First-principles data

## Cu2P7 (C2/m), Si on P's site
a hydrogen-like model (on r²SCAN's band mass) results
remark: a hydrogen-like estimate
depth of the defect's deepest level from the nearer band edge: 0.04 eV
dopant acceptor ionisation energy from the valence-band edge: 0.04 eV

## Ga₃Nb₂ (Fdd2, orthorhombic)
DFT (r2SCAN) results
magnetic moment: 0.00 μB/atom

## dolomite-type B₂MgO₆Sn
DD-r²SCANH with spin-orbit coupling results
excess of the smallest direct bandgap over the fundamental bandgap at the DD-r2SCANH level: 0.09 eV

## AsBe₂P₃Sn₂ (C2, monoclinic), C_P
the study of a defect (r²SCAN, against HSE06's band edges) results
mid-gap defect formation energy in the most favourable chemical-potential limit: 2.11 eV
defect formation energy E_f (most stable site, E_F at mid-gap, growth conditions favoring the defect): 2.11 eV

## (100)-oriented AlInLi₂Te₄ surface (I-4, tetragonal)
r²SCAN+rVV10 results
surface formation energy: 0.56 J/m^2

## Heusler Au₂InSc
r²SCAN+rVV10 results
bulk elastic modulus: 123 GPa

## Ba₆O₈V (Fm-3m, cubic)
hybrid DFT (HSE06) results
theoretical bandgap: 2.38 eV

## AsMn₃ (Cmcm, orthorhombic), elements: metals
DFT (r2SCAN) results
minimum site-exchange energy of two unlike atoms: 0.45 eV

## MnFe2Sn3 (Cmmm), interstitial H
DFT (r2SCAN) results
binding energy of a single interstitial H atom: -0.11 eV
relaxation volume of one H interstitial: 0.9 Å³
change in total cell magnetisation on addition of one hydrogen atom: 0.06 μB
drop in the cell's total magnetization with one H atom added: -0.06 μB

## (110)-oriented BeCd₃Se₄ surface (P-43m, cubic)
HSE06, as a correction to r²SCAN+rVV10 results
HSE06 ionisation potential (IP): 6.33 eV
E_vac − E_CBM (HSE06, most stable face): 4.11 eV

## AlLaS₃ (Pnma, orthorhombic)
r²SCAN+rVV10 results
bulk elastic modulus: 90 GPa

## W2As3 (C2/m)
DFT (r2SCAN) results
bulk elastic modulus: 144 GPa

## Ni₇Ru (Fm-3m, cubic)
OFR2 results
formation energy: 0.09 eV/atom

## (10-10)-oriented AlCu₁₆Y₂ surface (R3m, rhombohedral), slab: large
RPBE results
E_ads(H) from RPBE: -0.545 eV

## Dy₄Ga₁₂Tc (Im-3m, cubic)
DFT (r2SCAN) results
remark: 4f moments left out
magnetic moment: 0.00 μB/atom

## (101)-oriented HfMnSi surface (Pnma, orthorhombic)
RPBE results
remark: on (101), with the saddle 0.45 eV below the gas
dissociative adsorption barrier of gas-phase H₂O (RPBE): 0.00 eV

## ScAl3N4 (Cm), neutral N vacancy, N-rich
DFT (r2SCAN) results
formation energy E_f: 4.50 eV

## A15 Nb₃Si (Pm-3n, cubic)
DFT (LDA) results
formation energy: -0.41 eV/atom

## BBaLiS₃ (P2₁/c, monoclinic)
DFT (r2SCAN) results
cell volume per atom: 21.6 Å³/atom
lab value: volume 21.44 Å³/atom (diffraction)

## MgHg2Se3 (Imm2), (010) surface
r²SCAN+rVV10 results
semi-local DFT electron affinity (EA): 5.58 eV
ionization energy (IE) calculated with a semilocal XC functional: 6.07 eV

## Cu₈HfMg₃ (P3m1, trigonal)
revTPSS results
formation energy: -0.11 eV/atom

## ordered ZrGe₀.₁₂₅Si₀.₈₇₅ (P-1, triclinic)
DFT (r2SCAN) results
density: 5.82 g cm⁻³
energy above the convex hull of competing phases: 3 meV/atom
cohesive energy: 6.09 eV/atom
density of states at the Fermi level: 0.22 per eV per atom

## MoSiB (Cmcm)
DFT (r2SCAN) results
density: 6.82 g cm⁻³
energy above the convex hull of competing phases: 164 meV/atom
density of states at the Fermi level: 0.40 per eV per atom

## BaLaCuS3 (Pnma)
DFT (r2SCAN) results
bulk elastic modulus: 65 GPa